Simulation summary

compound; symmetry; system; theory; remark; result; experiment
Ge3SnSeTe3; R3m; -; r2SCAN-L; doubtful: it includes the strain energy of another functional's geometry; heat of formation -0.1 eV atom⁻¹; -
trigonal Cs2UI6; P-3m1; -; SOGGA11; -; highest spin magnetic moment among all atomic sites 2.123 Bohr magnetons; -
MgGeO3; P21/m; at 1 GPa; HSE06+D3; -; volume 12 Å³ per atom; MgGeO3 (C2/c) at ambient pressure: volume 10.88 Å³/atom (293 K, diffraction)
orthorhombic La3NbO7; Cmcm; -; GGA-PBEsol; -; hole effective mass (harmonic mean over directions) 2.117 m₀; -
orthorhombic Y3Co4As4; Immm; -; PET-OMat-S (machine-learned potential); without LO-TO splitting; top zone-centre optical mode 338 cm⁻¹; -
tetragonal Ta4VWMn2; P4/mmm; +2% biaxial strain in the (001) plane; PET-MAD-S 1.6 (machine-learned potential); -; "E_strained − E_unstrained 16.84 meV per atom; mean in-plane stress σ∥ (positive = tensile) 8.672 GPa"; -
ScPd2Co; P4/mmm; -; GGA-PBEsol; -; "MAE density (easy axis if positive) -0.005 MJ/m³; orbital moment m_orb of the most strongly magnetic element 0.132 Bohr magnetons; Poisson's ratio (Voigt–Reuss–Hill average) 0.311; longitudinal sound velocity vl (polycrystalline) 5.319 km s⁻¹; S-wave velocity of the polycrystalline material 2.785 km s⁻¹; ΘD (elastic) 380.8 K"; -
InVO4; Cmcm; -; r²SCAN; -; "GH 45.20 GPa; VRH Young's modulus 115.7 GPa; Poisson's ratio (Voigt–Reuss–Hill average) 0.280; longitudinal sound velocity vl (polycrystalline) 5.613 km s⁻¹; S-wave velocity of the polycrystalline material 3.104 km s⁻¹"; -